First-principles data

α-MgH2 (space group P42/mnm) / vdW-DF / volume: 11 Å3/atom [experiment: volume 10.27 Å³/atom (diffraction)]
beta-Sn, biaxially strained by -1% in the (001) plane / revTPSS / density of states within about 0.2 eV of the Fermi energy: 0.451 states/eV per atom / mean Fermi speed: 13.16 10⁵ m/s
Al4Se3S (space group P3m1), biaxially strained by -0.5% in the (0001) plane / PBE+D3(BJ) (remark: without LO-TO splitting) / maximum zone-center phonon frequency (no LO-TO splitting): 475 cm⁻¹
RbNi2As2 (space group I4/mmm) / SCAN / density of states within about 0.2 eV of the Fermi energy: 0.493 states/eV per atom
Fe2Co3Ni3 (space group Pmmm), biaxially strained by +4.5% in the (001) plane / SevenNet-0 (machine-learned potential) / volume: 11 Å3/atom
SiSSe (space group P3m1) / DFT (LDA) / formation energy: -0.6 eV atom⁻¹
Ga3PAs2 (space group P3m1), uniaxial [1-100] strain of -2% / HSE06@PBE / calculated bandgap energy: 1.4 eV
BaVS3 (space group P63/mmc) / r2SCAN+D3(BJ)-ATM (remark: doubtful: it includes the strain energy of another functional's geometry) / formation energy: -1.7 eV atom⁻¹
Mn2SeSO8 (space group Amm2) / DFT (PBEsol) / formation energy: -1.2 eV atom⁻¹
Zr5SiN8 (space group F-43m) / DFT (PBE) (remark: without LO-TO splitting) / maximum zone-center phonon frequency (no LO-TO splitting): 784 cm⁻¹
NbC (space group P63/mmc), constrained to the NbN lattice / DFT (PBEsol) / density of states within about 0.2 eV of the Fermi energy: 0.549 states/eV per atom / mean Fermi speed: 4.302 10⁵ m/s
TaS2, two-dimensional structure, strained +1.2% along both in-plane axes / DFT (PBEsol) (remark: without LO-TO splitting) / maximum zone-center phonon frequency (no LO-TO splitting): 390 cm⁻¹